Calculated properties

r2SCAN meta-GGA run on Cr2CN in P-6m2, no. 187, superlattice, 1/1 stacking finished: average volume per atom = 8.2 Å³/atom
vdW-DF3-opt1 run on A15 W3Si finished: average volume per atom = 14.8 Å³/atom
EAM (force field) run on Ni6CuAu in P2/m, no. 10, superlattice, 1/1 stacking finished: average volume per atom = 11.8 Å³/atom
r2SCAN meta-GGA run on ordered Ba0.5Sr0.5Ag2Pd in Amm2, no. 38, superlattice, 1/1 stacking finished: average volume per atom = 23.3 Å³/atom
r2SCAN meta-GGA run on Fe4Pt6CoNi in P4/mmm, no. 123, superlattice, 2/2 stacking finished: average volume per atom = 13.7 Å³/atom
EAM (force field) run on TaNiPt in Amm2, 1 + 1 superlattice finished: average volume per atom = 14.3 Å³/atom
EAM (force field) run on Ti6AgAu in Pm-3, 1 + 1 superlattice finished: average volume per atom = 18.4 Å³/atom
PET-OMAD-S+D3(BJ) (machine-learned potential) run on CsAuCl4 (cesium tetrachloroaurate(III)) in C2/c, no. 15 finished: average volume per atom = 28.8 Å³/atom
r2SCAN meta-GGA run on ordered Sc0.5Al0.5N in Pmc21, no. 26 (remark: doubtful: it relaxed to a cell whose proportions differ from the given one's by over 8%) finished: average volume per atom = 12.2 Å³/atom
HSE06 hybrid DFT run on Cs2LuScTe4 in R-3m, no. 166, superlattice, 2/2 stacking finished: average volume per atom = 37.3 Å³/atom
GGA-PBEsol run on ordered MnPd2Si0.5Ge0.5 in C2/m, no. 12, superlattice, 2/2 stacking finished: average volume per atom = 14.5 Å³/atom
r2SCAN meta-GGA run on Mg2TiVIr2Zn2 in P-4m2, no. 115, superlattice, 1/1 stacking finished: average volume per atom = 14.7 Å³/atom
r²SCAN+D3(BJ) run on TiPt2Se3S3 in R-3, no. 148, superlattice, 2/2 stacking finished: average volume per atom = 20.7 Å³/atom
HSE06 hybrid DFT run on CaMgPb2P4 in I-4, no. 82, superlattice, 1/1 stacking finished: average volume per atom = 28.4 Å³/atom
r2SCAN meta-GGA run on HfO2 (hafnia) in Pmn21, no. 31 finished: average volume per atom = 11.1 Å³/atom [experiment: HfO2 (P21/c): volume = 11.53 Å³/atom (diffraction)]
OFR2 run on Pd3In in Pm-3m finished: average volume per atom = 15.7 Å³/atom
MACE-MPA-0 (machine-learned potential) run on Ni6SiGe in R-3m, 2 + 2 superlattice finished: average volume per atom = 11.1 Å³/atom
PET-OMAD-S (machine-learned potential) run on HfPd in P4/nmm, no. 129 finished: average volume per atom = 17.8 Å³/atom
SevenNet-0 (machine-learned potential) run on Y10CP in R-3m, no. 166, superlattice, 1/1 stacking finished: average volume per atom = 28.9 Å³/atom
HSE06 hybrid DFT run on PbTiS3 in Pm-3m finished: average volume per atom = 21.3 Å³/atom
HSE06 hybrid DFT run on BSiGeAs in P-4, no. 81, superlattice, 2/2 stacking finished: average volume per atom = 16.9 Å³/atom
PET-OMat-S (machine-learned potential) run on CaLaCu2Si2Ge2 in Cm, no. 8, superlattice, 2/2 stacking finished: average volume per atom = 19.2 Å³/atom
HSE03 run on Ni3Cd in P63/mmc, no. 194 (remark: doubtful) finished: average volume per atom = 13.3 Å³/atom
GGA-PBEsol run on ordered Mg0.5Cd0.5Se in I-42d, no. 122 finished: average volume per atom = 27.1 Å³/atom
r²SCAN+SOC run on Hf4Os2Al3In3 in P-3m1, 2 + 2 superlattice finished: average volume per atom = 18.3 Å³/atom
GGA-PBEsol run on HgAsP in R3m, no. 160 finished: average volume per atom = 23.7 Å³/atom
GGA-PBEsol run on CoSiGe in P4/mbm, no. 127, superlattice, 1/1 stacking finished: average volume per atom = 12.7 Å³/atom
r2SCAN meta-GGA run on NbCuNi in Pma2, no. 28, superlattice, 2/2 stacking finished: average volume per atom = 13.1 Å³/atom
GGA-PBEsol run on ordered Cs0.5Na0.5ZnP in P4mm, no. 99 finished: average volume per atom = 23.6 Å³/atom
GGA-PBEsol run on ZnCoPd6 in P-6m2, no. 187, superlattice, 1/1 stacking finished: average volume per atom = 14.0 Å³/atom
GGA-PBEsol run on HfZrAl3 in C2, no. 5, superlattice, 4/4 stacking finished: average volume per atom = 18.0 Å³/atom
r2SCAN meta-GGA run on Lu4Sb2BiAs in R-3m, no. 166, superlattice, 1/1 stacking finished: average volume per atom = 27.1 Å³/atom